DFT results

r2SCAN run on Ti4CN3 in Cmmm, orthorhombic, -2% (001) biaxial strain finished: electronic density of states near the Fermi level (within about 0.2 eV) = 0.351 states/eV per atom, energy difference ΔE with respect to the unstrained lattice = 16.03 meV/atom, average of the two in-plane principal stresses (tension taken as positive) = -13.26 GPa
PBEsol run on CuCrO2 in C2/m, -1% biaxial strain in the (001) plane finished: largest atomic spin magnetic moment = 2.630 μB, energy difference ΔE with respect to the unstrained lattice = 1.455 meV/atom, average of the two in-plane principal stresses (tension taken as positive) = -1.980 GPa; vs experimental value: CuCrO2 (R-3m): ordered moment = 2.8 μB (for Cr, give or take 0.2, the largest moment of an elliptical helix, at 5 K, by neutron diffraction, on a single crystal)
PBEsol run on TiNbO4 in Pmn21, +1.2% biaxial strain in the (100) plane finished: electronic density of states near the Fermi level (within about 0.4 eV) = 0.399 states/eV per atom, energy difference ΔE with respect to the unstrained lattice = 3.474 meV/atom, average of the two in-plane principal stresses (tension taken as positive) = 4.493 GPa
PET-MAD-S 1.6 (machine-learned potential) run on zinc-blende Si0.5Ge0.5 in F-43m, cubic finished: polycrystalline transverse sound velocity = 3.485 km/s, Debye temperature derived from elastic moduli = 414.6 K
LDA run on TiSiO4 in F-43m, cubic finished: formation energy from the elements = -3.1 eV atom⁻¹
PBEsol run on L12 PtFe3 in Pm-3m finished: formation energy from the elements = 0.0 eV atom⁻¹
MACE-MPA-0+D3(BJ) (machine-learned potential) run on Mg4ZrTiO8 in C2/m finished: K0 = 157 GPa
PBEsol run on Hf2Pb3O7 in I4/mmm, tetragonal finished: mh* (harmonic average over directions) = 0.520 mₑ
r²SCAN+SOC run on Ta2Br in C2/m (remark: doubtful: it includes the strain energy of another functional's geometry) finished: formation energy from the elements = 0.1 eV atom⁻¹
PET-OMat-S (machine-learned potential) run on CoRhMoTi in Pmmm, orthorhombic, at 7.5 GPa finished: volume per atom = 13 Å3/atom
CHGNet 0.3.0 (machine-learned potential) run on Au in I4/mmm, tetragonal (remark: doubtful) finished: K0 = 107 GPa; vs experimental value: Au (Fm-3m): bulk modulus = 169 GPa (polycrystal, hard-drawn)
PBE run on NiZrGe2Si2 in F222, orthorhombic finished: volume per atom = 16 Å3/atom